Computed values

Compound & Space group & Case & Method & Remark & Result & experimental value \\
\hline
polar orthorhombic (Pca21) Hf0.5Zr0.5O2 & - & (001) film at -3% biaxial strain, one quasi-random Hf16Zr16O64 cell & DFT (PBEsol) & not checked against measurements & a-axis lattice parameter 5.085 Å; lattice constant b 4.883 Å; c-axis lattice parameter 5.165 Å & - \\
perovskite SrTiO3:Ca (4 Ca_Sr per 8 f.u.) & - & one quasi-random cell, (001) film clamped to the lattice of LaNiO3, space group Pm, pseudocubic axes a ≤ b & DFT (PBEsol) & not checked against measurements; for one orientation of the dopants & cell length a 3.796 Å; lattice parameter b 3.796 Å; c-axis lattice constant 3.928 Å; volume per formula unit 56.59 Å^3 & - \\
HfO2 (polar orthorhombic Pca2₁) doped with Gd on 12.5% of the cation sublattice and charge-balanced by vacancies on 3.12% of O sites & - & (001) growth plane, +2% biaxial strain, disorder represented by a single quasi-random Hf28Gd4O62 supercell & DFT-LDA & not checked against measurements & a-axis lattice parameter 5.302 Å; lattice constant b 5.124 Å; c-axis lattice parameter 5.005 Å & - \\
perovskite BaTiO3:Zr (2 Zr_Ti per 8 f.u.) & - & unstressed Cm phase, single quasi-random configuration, pseudocubic frame with a ≤ b ≤ c & DFT-LDA & not checked against measurements & cell length a 3.986 Å; lattice parameter b 3.986 Å; c-axis lattice constant 4.059 Å; volume per formula unit 64.48 Å^3; average bond angle at the anions bridging octahedra 173.4 degrees; greatest deviation of any interaxial angle from 90° 0.1 degrees & - \\
layered hexagonal phase of AlN with a scandium cation fraction of 33.3%, constrained to stay flat & - & epitaxially strained to the (0001) plane of the wurtzite phase at +3% biaxial strain, single Al32Sc16N48 SQS & r2SCAN+rVV10 & not checked against measurements & a-axis lattice parameter 3.359 Å; c-axis lattice parameter 4.357 Å & - \\
Pd2CaP2 & I4/mmm, #139 & - & RPBE & - & a-axis length 4.2219 Å; c-axis lattice parameter 9.7824 Å & a = 4.147 Å (ThCr2Si2 type, X-ray powder diffraction) \\
coherent, periodic (110) multilayer of perovskite-phase SrTiO3 and BaTiO3 & - & 1 and 1 cation planes in turn, stress-free, space group Pm, pseudocubic axes a ≤ b & r2SCAN+rVV10 & not checked against measurements & cell length a 3.960 Å; lattice parameter b 3.960 Å; c-axis lattice constant 3.931 Å; volume per formula unit 61.64 Å^3; average bond angle at the anions bridging octahedra 174.1 degrees; greatest deviation of any interaxial angle from 90° 0.1 degrees & - \\
Ni3Ca2Ge2 & Pmma, #51 & axes b < c < a & r2SCAN meta-GGA & - & a-axis length 8.974 Å; lattice parameter b 3.976 Å; c-axis lattice parameter 6.989 Å & a = 9.097, b = 4.014, c = 7.019 Å (X-ray diffraction, on the paper's own axes) \\
Hf0.5Zr0.5O2 (polar orthorhombic Pca2₁) doped with La on 6.25% of the cation sublattice and charge-balanced by vacancies on 1.56% of O sites & - & (001) growth plane, -2% biaxial strain, disorder represented by a single quasi-random Hf15Zr15La2O63 supercell & DFT (PBEsol) & not checked against measurements & a-axis lattice parameter 5.166 Å; lattice constant b 4.959 Å; c-axis lattice parameter 5.174 Å & - \\
(10-10)-plane 180° domain wall of wz-Ga0.667In0.333N & - & inversion boundary IDB* with zigzag structure, one sample of random alloy disorder on 216 sites & r2SCAN+rVV10 & - & a_single-domain 3.296 Å; c-axis length of the single-domain crystal 5.346 Å & - \\
hexagonal NbSi2 & - & - & r2SCAN meta-GGA & - & a-axis length 4.7945 Å; c-axis lattice parameter 6.5815 Å & a = 4.8, c = 6.6 Å (hexagonal) \\
In2IrLi & Fm-3m, #225 & - & DFT (PBEsol) & - & a-axis length 6.4456 Å & a = 6.464 Å (diffraction) \\
wurtzite GaN with Yb on 4.17% of the cation sites & - & stress-free, one quasi-random Ga46Yb2N48 cell & r2SCAN meta-GGA & not checked against measurements & a-axis lattice parameter 3.206 Å; c-axis lattice parameter 5.206 Å & - \\
(11-20)-plane 180° domain wall of wz-Ga0.625Sc0.375N & - & armchair IDB, one random alloy configuration, 240 sites & r2SCAN+rVV10 & - & a_single-domain 3.319 Å; c-axis length of the single-domain crystal 5.172 Å & - \\
coherent, periodic (111) multilayer of perovskite-phase SrTiO3 and BaTiO3 & - & alternating 3 and 1 cation layers, stress-free, space group P1, pseudocubic axes with a ≤ b ≤ c & DFT-LDA & not checked against measurements & cell length a 3.877 Å; lattice parameter b 3.879 Å; c-axis lattice constant 3.880 Å; volume per formula unit 58.35 Å^3; average bond angle at the anions bridging octahedra 175.1 degrees; greatest deviation of any interaxial angle from 90° 0.1 degrees & - \\
orthorhombic PtSi & Pnma & - & r2SCAN meta-GGA & the lattice has imaginary phonons at 295 K in one or more functionals & a-axis length 5.6155 Å; lattice parameter b 3.6107 Å; c-axis lattice parameter 5.9511 Å & a = 5.577, b = 3.587, c = 5.916 Å (diffraction, on the paper's own axes) \\